| Formula | Symmetry | Method | Theoretical band gap [eV] | observed |
|---|---|---|---|---|
| monoclinic K₂BH₄ | P2₁/m, monoclinic | HSE06 | 0.00 | - |
| trigonal strontium silver sulfide SrAg₂S₂ | P-3m1, trigonal | r2SCAN | 1.26 | - |
| rhombohedral yttrium copper selenide Y₂CuSe | R-3m, rhombohedral | HSE06 | 0.00 | - |
| triclinic V₄O₅F₇ | P1, triclinic | r²SCAN+U | 0.95 | - |
| AgMnF6 | P-1 | r2SCAN | 0.65 | - |
| trigonal strontium cadmium arsenide SrCd₂As₂ | P-3m1, trigonal | r²SCAN+rVV10 | 0.69 | - |
| Cu2CdSiTe2Se2 | Fmm2 | HSE06 | 1.16 | - |
| LiCdVF6 | P-31c | HSE06 | 3.70 | - |
| tetragonal lithium tungsten oxide Li₄WO₅ | I4, tetragonal | HSE06 | 4.76 | Li4WO5 (P-1): band gap 4.12 eV (powder, UV-Vis diffuse reflectance) |
| HgCdSeS | R3m | r²SCAN+rVV10 | 0.17 | - |
| V2MoSnH | Ama2 | r2SCAN | 0.00 | - |
| alpha-quartz beryllium difluoride | - | r2SCAN | 9.43 | - |